C15 TaV2 in Fd-3m (+1.6% biaxial strain in the (111) plane) was studied in HISS, where its computed electronic band gap equals 0.00 eV. In the lab, unstrained TaV2 (C-15, Fd-3m) shows a band gap of 0 eV (a metal, no gap). Within PET-OMat-S (machine-learned potential), orthorhombic SrCaCdAsSb in Cmc2<sub>1</sub> is found to have a ΔH<sub>f</sub> of -0.89 eV/atom. Within DFT-PBEsol, orthorhombic CsBa<sub>2</sub>TaO<sub>5</sub> in Immm (remark: doubtful: two programs disagree under PBEsol) is found to have a static dielectric constant of 34.7. Within DFT (LDA), trigonal TaNb<sub>3</sub>Mo<sub>2</sub>C<sub>3</sub> in P3m1 is found to have a density of electronic states g(E) within roughly 0.2 eV on either side of the Fermi level of 0.413 states/eV per atom. Within DFT-HSE06, In2B5N4As3 in Cm is found to have a ΔH<sub>f</sub> of -0.02 eV/atom. tetragonal MnCo<sub>3</sub>Ga<sub>4</sub> in P4/mmm (+2% [001] uniaxial strain) was studied in DFT-PBEsol, where its density of electronic states g(E) within roughly 0.2 eV on either side of the Fermi level equals 0.419 states/eV per atom, its spin polarization P close to the Fermi level equals -6.65 %, its maximum atom-resolved spin moment equals 2.426 μB, its energy relative to the unstrained structure equals 1.050 meV per atom and its axial stress under uniaxial loading (tensile positive) equals 1.571 GPa. Within DFT (LDA), trigonal IrTeI in P3m1 is found to have an effective mass of electrons of 0.48 m₀. chalcopyrite copper aluminum diselenide was studied in Hartree-Fock, where its cell volume per atom equals 24.7 Å³/atom. Experimentally, it has a volume of 21.54 Å³/atom (diffraction).